Q: What does r²SCAN give for AlAgS2 (space group No. 40)?
A: The computed band gap is 0.68 eV.
When AlAgS2 (I-42d) is measured, the band gap is 3.13 eV (single crystal, room-temperature gap).

Q: What does HISS give for Mn6Te5S (space group R3)?
A: The computed band gap is 1.98 eV.

Task: estimate the GFN1-xTB (tight binding) result for Zr3TaSe8 (space group C2/m) (remark: doubtful: it relaxed to a cell whose proportions differ from the given one's by over 8%).
Answer: computed band gap 0.00 eV

Q: What does GGA-PBEsol give for Fe2GaC (space group P-6m2) (-3% biaxial strain in the (10-10) plane)?
A: The computed band gap is 0.00 eV.

Q: What does HSE give for NiMnSb2 (space group No. 164) (remark: not the ground state)?
A: The computed band gap is 0.00 eV.

Task: estimate the SCAN result for LaPtGaN (space group P4/nmm) (-1.2% uniaxial strain along [100]).
Answer: computed band gap 0.00 eV

Q: What does WC give for Hg3MgS2Se2 (space group No. 160) (under biaxial strain of +1% in the (0001) plane)?
A: The computed band gap is 0.00 eV.

Q: What does LDA give for InBaO3 (space group No. 221)?
A: The computed band gap is 0.00 eV.

Q: What does r²SCAN give for SnCdAg2SSe3 (space group No. 38)?
A: The computed band gap is 0.00 eV.

Q: What does r2SCAN+D3(BJ) give for W3MoS8 (space group No. 44) (uniaxial strain ∥ [100]: -0.5%)?
A: The computed band gap is 1.06 eV.
When Mo0.25W0.75S2 (alloy, P63/mmc) is measured, the band gap is 2.27 eV (1 layer, 300 K, scanning tunnelling spectroscopy).

Task: estimate the WC result for YLa7O12 (space group No. 6) (P = 6 GPa).
Answer: computed band gap 2.17 eV

Q: What does SCAN give for La4Ge2SSe (space group No. 65) (P = 1 GPa)?
A: The computed band gap is 0.00 eV.

Task: estimate the GGA-PBEsol result for IrPdGe2Si2 (space group R-3m).
Answer: computed band gap 0.00 eV

Q: What does GW (G0W0 from PBE) give for wurtzite MgS (space group No. 186)?
A: The computed band gap is 5.11 eV.

Task: estimate the HSE result for Bi2UO6 (space group No. 164).
Answer: computed band gap 2.98 eV

Q: What does r2SCAN0 give for K3Mg2F7 (space group I4/mmm)?
A: The computed band gap is 10.29 eV.